With PBEsol, we obtain for TaNb2MoCo8 (R3m) an electronic density of states near the Fermi level (within about 0.4 eV) of 1.481 states/eV per atom, a spin polarization around the Fermi energy of -1.93 % and a largest atomic spin magnetic moment of 0.106 Bohr magnetons.

With rSCAN, we obtain for MgTiOs₂C₄ (P4mm, No. 99) an electronic density of states near the Fermi level (within about 0.2 eV) of 0.438 states/eV per atom.

With r2SCAN, we obtain for AlB2-type YB₂ (-3% uniaxial strain along [11-20]) an average volume per atom of 11.9 A^3/atom. Measurements on unstrained YB2 (P6/mmm) find a volume of 12.12 Å³/atom (diffraction).

Calculations on KYTiO₄ (P4/nmm, No. 129) with MACE-MPA-0 (machine-learned potential) yield a lowest zone-center optical phonon frequency (negative if imaginary) of -68.89 cm-1.

Calculations on MoCu (P4/nmm, No. 129) with r2SCAN yield an electronic density of states near the Fermi level (within about 0.2 eV) of 0.563 states/eV per atom and an average vF of 4.505 10⁵ m/s.

With r2SCAN, we obtain for ordered Cd₀.₅Zn₀.₅S₀.₅Se₀.₅ (P3m1, No. 156) (at 6 GPa) an average volume per atom of 21.9 A^3/atom.

With PBE0@PBE, we obtain for HgCd2SSe2 (Imm2) a theoretical VBM–CBM gap of 1.51 eV.

With PBEsol, we obtain for NaSr2TaS6 (Fm-3m) a theoretical VBM–CBM gap of 0.00 eV.